Simulation summary

hcp Ho (space group P63/mmc) | HSEsol | V/N 31.0 Å³ per atom [measured: volume 31.12 Å³/atom (diffraction)]
Ba3Ho2P4S16 (space group Pbcn) | optB88-vdW (remark: 4f levels left out) | computed smallest direct gap 2.26 eV
monoclinic copper germanium sulfide | vdW-DF2 | longitudinal sound speed 4.82 km/s | shear sound velocity 2.62 km/s | characteristic Debye temperature Θ 312 K [measured: longitudinal speed of sound 5.66 km/s (298 K, ultrasonic), Debye temperature 254 K (300 K)]
β-germanium monotelluride | RPBE | unit cell dimension a 6.073 Å [measured: a = 6 Å (cubic rock-salt)]
B2 PdAl (space group Pm-3m) | LDA | unit cell dimension a 3.016 Å [measured: a = 3.036 Å (CsCl type, high-temperature form)]
K2Mg(CO3)2 (space group R-3m) | vdW-DF3-opt2 | bulk modulus B 64 GPa [measured: bulk modulus 57 GPa (single crystal, synchrotron single-crystal XRD in a diamond-anvil cell)]
NbF5 (niobium pentafluoride) (space group C2/m) | r2SCAN+rVV10 | unit cell dimension a 9.361 Å | lattice constant b 14.164 Å | lattice constant c 4.869 Å | lattice angle β 98.75 deg [measured: a = 9.627, b = 14.456, c = 5.128 Å (293 K, powder XRD, on the paper's own axes)]
skutterudite CeOs4P12 | LAK | V/N 15.8 Å³ per atom
Cs2PdSe8 (space group I41/acd), on the r2SCAN+rVV10 structure | r2SCANh | computed smallest direct gap 1.98 eV
GdSi (gadolinium monosilicide) (space group Pnma) | revPBE | ΔHf -0.79 eV per atom
Ca4LaO(BO3)3 (LaCOB) (space group Cm) | r2SCAN+D4 | G (polycrystalline average) 41.5 GPa | effective isotropic Young modulus Y 110 GPa | ν (polycrystalline) 0.325 | C11 161 GPa | C12 70.4 GPa | C13 86.4 GPa
NaI (space group Fm-3m) | B3LYP | G (polycrystalline average) 8.14 GPa | effective isotropic Young modulus Y 20.6 GPa | ν (polycrystalline) 0.263 | C11 26.0 GPa | C12 8.7 GPa | C13 8.7 GPa [measured: shear modulus 8.4 GPa, Young's modulus 21.85 GPa (NaCl structure, polycrystal, 298 K, Voigt-Reuss-Hill average of single-crystal constants, from single-crystal elastic constants), Poisson's ratio 0.28, C11 30.3 GPa (295 K), C12 9 GPa (cubic, single crystal, 298 K)]
VCo3 (space group P63/mmc) | r2SCAN+rVV10 | ΔHf -0.05 eV per atom
K2Ca(CO3)2 (space group R-3m) | HSEsol, Reuss's bound, as under hydrostatic pressure | bulk modulus B 47 GPa [measured: bulk modulus 48.8 GPa (single crystal, 298 K, single-crystal synchrotron XRD in helium to 6 GPa)]
CaTa2O6 (space group Pnma) | HSE06+D3 | V/N 12.1 Å³ per atom [measured: volume 12.41 Å³/atom (diffraction)]
Cu2MnIn (space group Fm-3m) | RPBE | V/N 15.5 Å³ per atom [measured: volume 14.80 Å³/atom (diffraction)]
BaNd2CuO5 (space group P4/mbm) | PBEsol | high-frequency dielectric constant ε∞ 5.75
C15 TaV2 | RPBE | ΔHf -0.11 eV per atom
α-manganese arsenide (space group P63/mmc) | BEEF-vdW | spin magnetic moment of Mn 3.31 Bohr magnetons | spin magnetic moment of As 0.14 Bohr magnetons [measured: ordered moment 2.7 μB (powder, for Mn, 293 K, form factor extrapolated to H = 0, neutron diffraction), ordered moment 0.23 μB (NiAs type, for As, induced, antiparallel to Mn moment, neutron diffraction)]
HgIn2Te4 (space group I-42m) | r2SCAN, corrected for spin-orbit coupling | computed smallest direct gap 0.62 eV [measured: band gap 0.9 eV (defect stannite, single crystal, 300 K, direct, E perpendicular to c, electroreflectance)]
tetragonal potassium dioxide | B3LYP | computed smallest direct gap 2.76 eV
GdPt2 (space group Fd-3m) | revPBE | ΔHf -1.08 eV per atom [measured: formation enthalpy -299.9 kJ/mol (powder, direct synthesis calorimetry)]
Cs2NaBiCl6 (space group Fm-3m) | HSE06 | unit cell dimension a 10.982 Å [measured: a = 10.843 Å (298 K, diffraction)]
Li4GeS4 (space group Pnma) | vdW-DF2 | unit cell dimension a 14.160 Å | lattice constant b 7.862 Å | lattice constant c 6.360 Å [measured: a = 14.034, b = 7.755, c = 6.15 Å (diffraction, on the paper's own axes)]
EuGa2Se4 (space group Fddd) | HSE06 | unit cell dimension a 12.819 Å | lattice constant b 21.508 Å | lattice constant c 21.912 Å [measured: a = 12.736, b = 21.336, c = 21.579 Å (diffraction, on the paper's own axes)]
KGaSnSe4 (space group I222) | PBE+D3 | V/N 30.1 Å³ per atom
L12 trinickel aluminide | r2SCAN0 | C33 215 GPa | C44 148 GPa | C66 148 GPa [measured: C44 125 GPa (quoted from Yoo)]
alpha-manganese sesquioxide (space group Pbca) | PBE | unit cell dimension a 9.457 Å | lattice constant b 9.505 Å | lattice constant c 9.436 Å [measured: a = 9.405, b = 9.423, c = 9.416 Å (diffraction, on the paper's own axes)]
Cs2Hg3I8 (space group Cm) | r2SCAN+D4 | ΔHf -0.81 eV per atom
rutile MgF2 (space group P42/mnm) | r2SCAN+D3 | maximum Gamma-point phonon wavenumber with the LO-TO correction 632 cm^-1
CaTi2O4-type magnesium chromite | r2SCAN+D4 | bulk modulus B 208 GPa [measured: bulk modulus 185.4 GPa (with its pressure derivative fixed at 4, by x-ray diffraction under pressure)]
Re2Al (space group I4/mmm) | RPBE | ΔHf -0.24 eV per atom